Q: What does WC give for hexagonal Ga2Rh3Ca in P6/mmm?
A: The density of states within about 0.2 eV of the Fermi level is 0.515 states/eV per atom.

Q: What does DFT-PBEsol give for CrInTe4 in P2/m?
A: The lattice constant a is 5.731 Å, the lattice constant b is 3.864 Å, the lattice constant c is 7.466 Å, the density is 6.869 g/cm³, the mean distance to the nearest neighbour is 2.701 Å and the β of the conventional cell is 98.01 °.

Q: What does SevenNet-l3i5 (machine-learned potential) give for CrZn12 in Im-3 (on the lattice of CrAl12)?
A: The shear modulus (Hill average) is 8.41 GPa, the Young's modulus (Hill average) is 24.02 GPa, the elastic constant C11 is 58.27 GPa, the elastic constant C12 is 54.00 GPa, the elastic constant C44 is 19.01 GPa and the Poisson's ratio (Hill average) is 0.428.

Task: estimate the TPSS result for hexagonal Sc4C2SbAs in P-6m2.
Answer: density of states within about 0.2 eV of the Fermi level 0.306 states/eV per atom

Q: What does DFT-PBEsol give for trigonal BeCdPb2Se4 in P3m1?
A: The volume is 28.8 Å³/atom.

Task: estimate the DFT-HSE06 result for trigonal CoP2O6 in P-31m (remark: not the ground state).
Answer: computed band gap 4.84 eV

Task: estimate the DFT-PBEsol result for trigonal Ti3SbO2 in P-3m1 (at p = 6 GPa).
Answer: density of states within about 0.2 eV of the Fermi level 0.799 states/eV per atom

Task: estimate the mTASK result for orthorhombic Zn3STe2 in C222.
Answer: hole mass (harmonic mean over directions) 0.337 m_e

Task: estimate the r2SCAN+rVV10 result for monoclinic VNbCaO6 in Cm (shear strain of +4.5% between the [010] and [100] directions).
Answer: median energy of the optical transitions 6.655 eV

Q: What does DFT-PBEsol give for Na2MnTeO6 in R3 (spins alternating (10-11) planes)?
A: The largest spin moment on one atom is 2.651 μB and the energy relative to the ferromagnetic start is -7.08 meV per Mn atom.

Task: estimate the MS0 result for tetragonal NbOF2 in P4/mmm.
Answer: volume 16.0 Å³/atom

Q: What does SevenNet-l3i5 (machine-learned potential) give for tetragonal CoCu2Sc in P4/mmm?
A: The bulk modulus is 128 GPa.

Task: estimate the DFT-HSE06 result for orthorhombic TaSrNO2 in Pmc21 (under uniaxial strain of +2% in the [010] direction) (remark: doubtful: two programs disagree under PBEsol).
Answer: extinction coefficient at 193 nm 0.982

Task: estimate the DFT-HSE06 result for tetragonal ordered Cd0.25Hg0.25Zn0.5S in I-42m (under uniaxial strain of -2% in the [001] direction).
Answer: computed smallest direct gap 2.078 eV, energy relative to the unstrained cell 1.311 meV/atom and uniaxial stress, positive in tension -0.818 GPa

Task: estimate the DFT-r2SCAN result for tetragonal ScCuOTe in P4/nmm.
Answer: density 6.201 g/cm³, mean distance to the nearest neighbour 2.389 Å, lattice constant a 3.801 Å, lattice constant c 9.346 Å and mean distance from the Sc site to its 4 nearest neighbours 2.128 Å

Task: estimate the PET-OMat-S (machine-learned potential) result for Sr2YInTe4 in P2/m.
Answer: volume 35.7 Å³/atom

Task: estimate the DFT-HSE06 result for tetragonal ordered CuCl0.5I0.25Br0.25 in I-4.
Answer: computed band gap 2.34 eV

Task: estimate the r2SCANh result for Cd6BeS3Te4 in R3m.
Answer: computed smallest direct gap 1.030 eV

Task: estimate the OFR2 result for orthorhombic GeSn2Se2Te in Fmm2.
Answer: volume 26.4 Å³/atom

Task: estimate the DFT-r2SCAN result for tetragonal Ni2Ba3O6 in I4/mmm (-2.4% (100) biaxial strain).
Answer: volume 14.6 Å³/atom

Task: estimate the r2SCAN+rVV10 result for monoclinic WRe3Te2S2Se4 in Pm.
Answer: density 8.840 g/cm³, mean distance to the nearest neighbour 2.499 Å, lattice constant a 5.984 Å, lattice constant b 3.203 Å, lattice constant c 13.52 Å and β of the conventional cell 92.28 °

Q: What does PET-OMat-S (machine-learned potential) give for Pb2CoTeO6 in R-3 (+1.2% uniaxial strain along [0001])?
A: The volume is 13.4 Å³/atom.
In the lab, unstrained Pb2CoTeO6 (Fm-3m) shows a volume of 12.82 Å³/atom (diffraction).

Q: What does rev-vdW-DF2 give for SnPb3O6 in R3?
A: The elastic constant C33 is 36.31 GPa, the elastic constant C44 is 27.77 GPa and the Poisson's ratio (Hill average) is 0.304.

Q: What does DFT-r2SCAN give for trigonal Al4In2P5Sb in P3m1 (+0.5% (10-10) biaxial strain)?
A: The volume is 23.7 Å³/atom.